{"formula": "PtO2", "case": "sheet", "xc": "MS2", "ionization energy [eV]": 7.3}
{"formula": "GeScSbSe4", "case": "isolated sheet, 2L, θ = 180°, Se atop Se", "xc": "PBE+D3(BJ)", "remark": "doubtful", "ionization energy [eV]": 4.9}
{"formula": "ZnCCo3", "sg": "Pm-3m, #221", "xc": "DFT-PBEsol", "formation energy [eV per atom]": 0.0}
{"formula": "BiSbTe3", "case": "isolated sheet, 2L, θ = 180°, Te atop Te", "xc": "hybrid DFT (HSE06)", "remark": "doubtful", "electron affinity [eV]": 4.2}
{"formula": "HfTiTaNbN4", "sg": "P2/m, #10", "case": "1:1 superlattice", "xc": "DFT-PBEsol", "formation energy [eV per atom]": -1.6}
{"formula": "TiMoS4", "sg": "P-6m2, #187", "xc": "rev-vdW-DF2", "cell parameter a [angstrom]": 3.239, "unit cell dimension c [angstrom]": 12.11, "theoretical density [g/cm3]": 4.108, "nearest-neighbor distance averaged over all atoms [angstrom]": 2.419, "average distance from S to its 3 nearest neighbors [angstrom]": 2.419}
{"formula": "TaWSe2S2", "sg": "P-6m2, #187", "case": "2:2 superlattice", "xc": "DFT (LDA)", "remark": "doubtful: it includes the strain energy of another functional's geometry", "formation energy [eV per atom]": -0.9}
{"formula": "zinc-blende SiGe", "sg": "F-43m", "case": "1 + 1 superlattice", "xc": "GW (G0W0@PBE)", "calculated band gap [eV]": 1.0, "lab value": "Si0.5Ge0.5 (alloy, amorphous): optical gap = 1.45 eV (film, hydrogenated a-Si,Ge:H, about 50 at.% Ge, glow discharge, Tauc plot)"}
{"formula": "WSe2", "case": "isolated sheet", "xc": "HSE06@PBE", "electron affinity [eV]": 3.1}
{"formula": "cubic SrTiO3", "xc": "PBE0+D3(BJ)", "calculated band gap [eV]": 4.1, "lab value": "band gap = 3.2 eV (bulk)"}
{"formula": "CdSc2Se4", "case": "isolated sheet, 2L, θ = 180°, Se atop Sc", "xc": "PBE+D3(BJ)", "remark": "doubtful", "electron affinity [eV]": 4.1}
{"formula": "CoPdNi2", "sg": "P2/m, #10", "xc": "PW91", "magnetic moment [μB/atom]": 0.9}
{"formula": "Li4TeSeO6", "sg": "P1, #1", "case": "1:1 superlattice", "xc": "DFT (LDA)", "V/N [Å³ per atom]": 11}
{"formula": "PdAuCu2Sn4", "sg": "P2/m, #10", "case": "1:1 superlattice", "xc": "DFT-PBE", "theoretical density [g/cm3]": 9.018, "nearest-neighbor distance averaged over all atoms [angstrom]": 2.710, "cell parameter a [angstrom]": 5.458, "unit-cell parameter b [angstrom]": 4.157, "unit cell dimension c [angstrom]": 7.346, "interaxial angle β in the conventional cell [°]": 90.16}
{"formula": "MnFeW2Si4", "sg": "Pmc2_1, #26", "case": "2:2 superlattice", "xc": "MACE-MPA-0 (machine-learned potential)", "B0 [GPa]": 155}
{"formula": "WSeS", "sg": "P-3m1, #164", "case": "2:2 superlattice", "xc": "GFN1-xTB (tight binding)", "V/N [Å³ per atom]": 18}
{"formula": "PtAu", "sg": "Cmmm", "case": "1 + 1 superlattice", "xc": "DFT-PBEsol", "theoretical density [g/cm3]": 20.23, "nearest-neighbor distance averaged over all atoms [angstrom]": 2.778, "cell parameter a [angstrom]": 2.778, "unit-cell parameter b [angstrom]": 4.811, "unit cell dimension c [angstrom]": 4.815, "average distance from Au to its 10 nearest neighbors [angstrom]": 2.778}
{"formula": "Th2P2SeS", "sg": "P4mm, #99", "case": "1:1 superlattice", "xc": "DFT (r2SCAN)", "theoretical density [g/cm3]": 7.812, "nearest-neighbor distance averaged over all atoms [angstrom]": 2.930, "cell parameter a [angstrom]": 4.030, "unit cell dimension c [angstrom]": 8.340, "average distance from S to its 5 nearest neighbors [angstrom]": 3.018, "average distance from Se to its 5 nearest neighbors [angstrom]": 3.021}
{"formula": "CaAl2PbSi", "sg": "P3m1, #156", "xc": "PBE+D3(BJ)", "near-Fermi-level density of states (DOS, window half-width ≈ 0.4 eV) [states/eV per atom]": 0.264}
{"formula": "ThZn2", "sg": "P6/mmm, #191", "xc": "r2SCAN+SOC", "near-Fermi-level density of states (DOS, window half-width ≈ 0.4 eV) [states/eV per atom]": 0.854}
{"formula": "Cs4PdPtC4", "sg": "P-3m1, #164", "case": "2:2 superlattice", "xc": "HSE06@PBE", "calculated band gap [eV]": 2.4}
{"formula": "AuAgSn2", "sg": "Pmma, #51", "xc": "DFT-PBEsol", "V/N [Å³ per atom]": 23}
{"formula": "C", "case": "isolated sheet, two monolayers in the same orientation, carbon above carbon", "xc": "rev-vdW-DF2", "adhesion energy between the two layers [J/m^2]": 0.273}
{"formula": "Hf3Zr3C2N2", "sg": "R-3, #148", "case": "2:2 superlattice", "xc": "DFT (LDA)", "near-Fermi-level density of states (DOS, window half-width ≈ 0.4 eV) [states/eV per atom]": 0.576}
{"formula": "ZrSnSe4", "sg": "P2/m, #10", "xc": "r2SCAN+rVV10", "remark": "doubtful: it includes the strain energy of another functional's geometry", "formation energy [eV per atom]": -0.9}
{"formula": "In2Te3", "case": "sheet", "xc": "rVV10", "near-Fermi-level density of states (DOS, window half-width ≈ 0.2 eV) [states/eV per atom]": 0.411}
{"formula": "ScBiSe2Te", "case": "sheet, two layers, turned 180°, Te over a deeper Se", "xc": "PBE+D3(BJ)", "remark": "doubtful: the gap is so narrow that the bands may be crossed or inverted", "calculated band gap [eV]": 0.0}
{"formula": "Sn4S2SeTe", "sg": "Pm, #6", "xc": "DFT-PBE", "calculated band gap [eV]": 0.2}
{"formula": "CrN", "sg": "P6_3/mmc, #194", "xc": "SevenNet-0 (machine-learned potential)", "V/N [Å³ per atom]": 8, "lab value": "CrN (Fm-3m): volume = 8.92 Å³/atom (diffraction)"}
{"formula": "Bi2Te2S", "case": "isolated sheet, 2L, θ = 180°, Te atop S", "xc": "r2SCAN+D3(BJ)", "ionization energy [eV]": 5.4}
{"formula": "ScTaRuFe", "sg": "P4mm, #99", "xc": "SevenNet-l3i5 (machine-learned potential)", "formation energy [eV per atom]": -0.4}
{"formula": "HfSTe", "case": "isolated sheet, 2L, θ = 180°, S atop Te", "xc": "optB86b-vdW", "near-Fermi-level density of states (DOS, window half-width ≈ 0.2 eV) [states/eV per atom]": 0.217}